Simulation summary

InTaS2 (P-6m2, #187) (+2.4% uniaxial strain along [0001], other dimensions held) was studied in GGA-PBEsol, where its resistivity times mean free path, ρλ (in the basal plane) equals 18.59 10⁻¹⁶ Ω m², its resistivity times mean free path, ρλ (along c) equals 32.52 10⁻¹⁶ Ω m² and its uniaxial stress, positive in tension equals 2.961 GPa.
Within optB88-vdW, La2Y2O4TeSe (Amm2) (-2% biaxial strain in the (001) plane) is found to have a computed smallest direct gap of 2.331 eV.
Sn2Ru (I4/mcm, #140) (+1.6% biaxial strain in the (100) plane) was studied in PET-OMat-S (machine-learned potential), where its volume equals 20.5 Å³/atom. As measured, unstrained Sn2Ru (I4/mcm) has a volume of 19.37 Å³/atom (diffraction).
Within r2SCAN+rVV10, TaVGe (I4/mmm) is found to have an energy of formation of -0.44 eV/atom.
Within r²SCAN, RuWVTa (P4mm, #99) (-3% uniaxial strain along [110]) (remark: without LO-TO splitting) is found to have a top optical phonon of 307 cm-1.
Within r2SCAN+D3(BJ), Ga2In2S3Se (R3m, #160) (remark: without LO-TO splitting) is found to have a top optical phonon of 325 cm-1.
Within GGA-PBEsol, MgTeO4 (I-4, #82) (on the lattice of MgSeO4) (remark: without LO-TO splitting) is found to have a top optical phonon of 819 cm-1.
Within HSE, BiK2OF5 (I4mm, #107) is found to have a computed band gap of 3.97 eV.